Computed values

rVV10 predicts that monoclinic diarsenic pentasulfide (C2/c) has a calculated largest spacing between adjacent energy levels near the Fermi level of 1.089 eV and a calculated energy separation between the highest filled and lowest empty states of 1.089 eV. When As2S5 (amorphous) is measured, the optical gap is 2.2 eV (optical absorption edge).
MN15 gives neutral interstitial chlorine in trigonal CsPbBiCl6 (P312) (periodic cell with 27 atoms) a calculated largest spacing between adjacent energy levels near the Fermi level of 3.240 eV, a calculated energy separation between the highest filled and lowest empty states of 2.586 eV, a total magnetic moment per cell of 1 Bohr magnetons and a largest local magnetic moment (spin contribution) of 0.257 Bohr magnetons.
HISS+SOC gives Se substituting for S (site 4 of 4) in Cd3S2Te (Cm) (1 in 12) a calculated largest spacing between adjacent energy levels near the Fermi level of 1.765 eV and a calculated energy separation between the highest filled and lowest empty states of 1.765 eV.
HSE06 predicts that rhodium on the nickel site in tetragonal Hf2ZrNi4Sb4 (I-42m) (1 out of 16) has a calculated largest spacing between adjacent energy levels near the Fermi level of 0.722 eV and a calculated energy separation between the highest filled and lowest empty states of 0.000 eV.
TASK predicts that Ir substituting for Pb in galena (PbS) (Fm-3m) (3.7% Ir) has a calculated largest spacing between adjacent energy levels near the Fermi level of 1.144 eV and a calculated energy separation between the highest filled and lowest empty states of 0.000 eV. In the lab, undoped PbS (NaCl type, Fm-3m) shows a band gap of 0.42 eV.
GGA-PBEsol gives a neutral vacancy on the nitrogen sublattice (site 2 of 2) in orthorhombic Al4N3P (Cmc2_1) (periodic cell with 48 atoms) (remark: doubtful) a calculated largest spacing between adjacent energy levels near the Fermi level of 0.897 eV.
RS-DDH gives monoclinic Ti3SnO8 (P2) a calculated largest spacing between adjacent energy levels near the Fermi level of 4.102 eV and a calculated energy separation between the highest filled and lowest empty states of 4.102 eV.
DD-r²SCANH predicts that vanadium on the silicon site in tetragonal zinc orthosilicate (I-42d) (1 out of 4) (remark: doubtful) has a calculated largest spacing between adjacent energy levels near the Fermi level of 4.690 eV. Experimentally, undoped Zn2SiO4 (willemite, R-3) has a band gap of 5.4 eV.
r²SCAN predicts that hydrogen on the oxygen site (next to 4 La) in cubic lanthanum stannate (Fd-3m) (1 out of 28) (remark: doubtful: the moment doesn't fit the electron count, so bands are partly filled on this k-mesh) has a calculated largest spacing between adjacent energy levels near the Fermi level of 3.502 eV and a calculated energy separation between the highest filled and lowest empty states of 0.000 eV. In experiments on undoped La2Sn2O7 (pyrochlore, Fd-3m), the band gap is 4.5 eV.
HSE06 gives Bi substituting for Sn in Ba2ZrSnO6 (Fm-3m) (1 in 4) (remark: doubtful: the run may have ended in a false, metastable or unconverged electronic or spin state) a calculated largest spacing between adjacent energy levels near the Fermi level of 2.101 eV, a total magnetic moment per cell of 0.000 Bohr magnetons and a largest local magnetic moment (spin contribution) of 0.000 Bohr magnetons. Measurements on undoped BaZr0.5Sn0.5O3 (alloy, Pm-3m) find a band gap of 4.2 eV (UV-vis diffuse reflectance at room temperature).
GW (G₀W₀@r²SCAN) predicts that a neutral vacancy on the molybdenum sublattice in rhombohedral VMoF6 (R-3) (periodic cell with 32 atoms) has a calculated largest spacing between adjacent energy levels near the Fermi level of 2.175 eV and a calculated energy separation between the highest filled and lowest empty states of 2.175 eV.
HSE03 predicts that InGa2As3 (Pmm2) has a calculated largest spacing between adjacent energy levels near the Fermi level of 0.702 eV and a calculated energy separation between the highest filled and lowest empty states of 0.702 eV.
HSE06 predicts that CsRbPdS2 (Imm2) has a calculated largest spacing between adjacent energy levels near the Fermi level of 2.202 eV and a calculated energy separation between the highest filled and lowest empty states of 2.202 eV.
HSE06 gives selenium on the sulfur site in tetragonal Mg2CuGaS4 (I-42m) (1 out of 16) a calculated largest spacing between adjacent energy levels near the Fermi level of 2.920 eV and a calculated energy separation between the highest filled and lowest empty states of 2.920 eV.
DSH predicts that Pb3O4 (Pbam) has a calculated largest spacing between adjacent energy levels near the Fermi level of 2.547 eV and a calculated energy separation between the highest filled and lowest empty states of 2.547 eV. When Pb3O4 (P42/mbc) is measured, the band gap is 2.1 eV (n-type).
PBEsol+U gives a neutral F vacancy (site 1 of 3) in BaTiF5 (C2/c) (42-atom cell) a calculated largest spacing between adjacent energy levels near the Fermi level of 3.397 eV and a calculated energy separation between the highest filled and lowest empty states of 1.205 eV.